Simulation summary

[DFT-PBEsol] La2CuSi [Pmm2], on the lattice of La2CuAl: average nearest-neighbor distance = 2.978 Å, avg. NN distance at the Si site (12 neighbors) = 3.212 Å
[DFT-r2SCAN] V3Mn6ZnCd2 [Cmmm] (remark: doubtful): heat of formation = -0.13 eV atom⁻¹
[HSE12s+SOC] Sc3PtGa2Al3 [P-62m, No. 189]: theoretical bandgap = 0.00 eV
[DFT-r2SCAN] D022 TiAl3 [I4/mmm, No. 139]: θD^el = 698.1 K; vs lab value: Debye temperature 681 K (single crystal, 295 K, from elastic constants, ultrasonic velocities)
[DFT (LDA)] ordered Mg0.75Hg0.25S0.75Te0.25 [Pmm2, No. 25]: electron band mass = 0.17 m0
[DFT-HSE06] InAlGa2Se6 [Cm]: theoretical minimum direct band gap = 1.642 eV
[BEEF-vdW] Ba3PCl3 [Pm-3m, No. 221]: electron band mass = 0.48 m0
[DFT-r2SCAN] SnZn4Te2Se3 [Cm, No. 8]: min. optical phonon freq. at Γ (imag. as negative) = 39.55 1/cm, relative permittivity εr (electronic contribution, averaged over directions) = 8.070, orientationally averaged refractive index in the long-wavelength limit = 2.841
[DFT-HSE06] YInCO [R-3m]: heat of formation = -1.23 eV atom⁻¹
[HSEsol] MgCd3S2Se2 [R3m]: electron band mass = 0.22 m0
[DFT-r2SCAN] HfZr2RuN4 [P-6m2, No. 187], fixed HfZr2TiN4 cell: density of states N(E) averaged over approximately EF ± 0.2 eV = 0.462 states/eV per atom
[HISS] GaAl3N3P [Amm2]: min. optical phonon freq. at Γ (imag. as negative) = 127.0 1/cm